Dy2SbO2 (space group I4/mmm) / r²SCAN / density of states within about 0.2 eV of the Fermi level 0.663 states/eV per atom / spin polarisation near the Fermi level -81.16 % / largest spin moment on one atom 4.799 μB
K2NiPbO4 (space group P2/m), spins ferromagnetic / HSE / largest spin moment on one atom 1.750 μB
SiSn (space group I-4), +1.6% biaxial strain in the (001) plane, other dimensions held / r²SCAN / hole mass (harmonic mean over directions) 0.105 m_e / energy relative to the unstrained cell 6.104 meV/atom / mean in-plane stress, positive in tension 2.209 GPa
KLaTe4 (space group P4/nbm) / GGA-PBEsol / density 5.454 g/cm³ / mean distance to the nearest neighbour 3.023 Å / lattice constant a 6.869 Å / lattice constant c 8.884 Å / mean distance from the La site to its 8 nearest neighbours 3.279 Å
InB3N2P2 (space group Pmm2), +3% biaxial strain in the (010) plane, other dimensions held / evGW@r2SCAN / onset of strong absorption (10 per μm) 1.230 eV / reflectance at 589 nm 32.72 % / refractive index at 589 nm 3.076 / extinction coefficient at 589 nm 1.294 / refractive index at 193 nm 2.337 / extinction coefficient at 193 nm 0.645
Ni9GeSb2 (space group P4/mmm) / DFT-LDA / density of states within about 0.4 eV of the Fermi level 0.690 states/eV per atom
Mn6ZnSnN2 (space group P4/mmm), +2% uniaxial strain along [100] / GGA-PBEsol / volume 10.9 Å³ per atom
CoIn3 (space group P42/mnm) / GGA-PBEsol / volume 20.1 Å³ per atom [experimental value: volume 20.68 Å³/atom (diffraction)]
Ni6SiGe (space group P4/mmm), +2% uniaxial strain along [100] / r²SCAN / energy relative to the unstrained cell 2.984 meV/atom / uniaxial stress, positive in tension 4.597 GPa
CsRb2Au3Sb2 (space group R-3m) / WC / elastic Debye temperature 118.0 K
Ca2AuP (space group R3m) / r²SCAN / computed smallest direct gap 0.788 eV
ZnSnS (space group P21/m) / GGA-PBEsol / elastic Debye temperature 212.9 K
Ir8Si (space group I4/mmm), on the lattice of Ni8Si / optB88-vdW / density of states within about 0.2 eV of the Fermi level 0.752 states/eV per atom
NbMoN2 (space group P-3m1) / optB86b-vdW / volume 10.5 Å³ per atom
AgCuAl2Se4 (space group Amm2) / HSE / volume 23.3 Å³ per atom
HfZr5N6 (space group P-62m), on the lattice of HfZr5O6 / r²SCAN / density of states within about 0.4 eV of the Fermi level 0.448 states/eV per atom / shear modulus (Hill average) 88.32 GPa / Young's modulus (Hill average) 235.2 GPa / elastic constant C11 316.3 GPa / elastic constant C12 228.2 GPa / elastic constant C13 126.8 GPa